{"formula": "Ag5PdSn2", "sg": "Pmm2", "xc": "MACE-MPA-0 (machine-learned potential)", "bulk modulus [GPa]": 72}
{"formula": "TiSiC2", "sg": "P-4m2", "xc": "MACE-MPA-0 (machine-learned potential)", "bulk modulus [GPa]": 159}
{"formula": "MgHgW2O8", "sg": "P2", "xc": "PBE", "remark": "doubtful", "hole mass (harmonic mean over directions) [m_e]": 1.711}
{"formula": "PtRu₂GaAl₂", "sg": "Cmmm", "case": "pressure: 7.5 GPa", "xc": "PBE+SOC", "density of states at the Fermi level [states/eV per atom]": 0.212}
{"formula": "ScPS₄", "sg": "I-4", "xc": "HSE03", "calculated band gap [eV]": 2.0}
{"formula": "Pb₂BiTaO₆", "sg": "P4/mmm", "case": "pressure: 6 GPa", "xc": "PBE", "change in volume [%]": -4.673}
{"formula": "SrCaSn₂O₆", "sg": "P4/mmm", "xc": "PBEsol", "bulk modulus [GPa]": 159}
{"formula": "Al₂NCl", "case": "2D sheet, +0.75% equibiaxial in-plane strain", "xc": "PBE", "electron affinity [eV]": 2.9}
{"formula": "ordered Sn₀.₅Ge₀.₅Te", "sg": "R-3m", "case": "[1-100], [0001] shear strain component = +2.25%", "xc": "PBE", "energy relative to the unstrained cell [meV/atom]": 2.396, "shear stress [GPa]": 1.128}
{"formula": "rock-salt SnSe", "sg": "Fm-3m", "lab value": "SnSe (GeS-type orthorhombic (Phase I), Pnma): bulk modulus 39.8 GPa (powder, 300 K, EOS fit to synchrotron XRD P-V data)", "xc": "rev-vdW-DF2", "bulk modulus [GPa]": 52}
{"formula": "TaGeSi", "sg": "I4mm", "case": "+2% uniaxial strain along [110]", "xc": "PBEsol", "volume [Å³/atom]": 15}
{"formula": "TiCo2Ni", "sg": "P4/mmm", "case": "on the lattice of FeCo2Ni", "xc": "LAK", "remark": "doubtful", "density of states within about 0.2 eV of the Fermi level [states/eV per atom]": 0.474, "mean Fermi velocity [10⁵ m/s]": 3.405, "spin polarisation near the Fermi level [%]": -84.53, "largest spin moment on one atom [μB]": 1.291}
{"formula": "Hf₃Ta₃BC₅", "sg": "Cm", "case": "+1.6% (001) biaxial strain", "xc": "PET-OMat-S (machine-learned potential)", "volume [Å³/atom]": 12}
{"formula": "Nb2TaCo3", "sg": "Cm", "xc": "WC", "density of states within about 0.4 eV of the Fermi level [states/eV per atom]": 1.030}
{"formula": "SnZn2O3", "sg": "P3m1", "xc": "PBE", "volume [Å³/atom]": 14}
{"formula": "CsKTe", "sg": "F-43m", "xc": "LDA", "remark": "without LO-TO splitting", "highest zone-center phonon frequency [cm-1]": 92}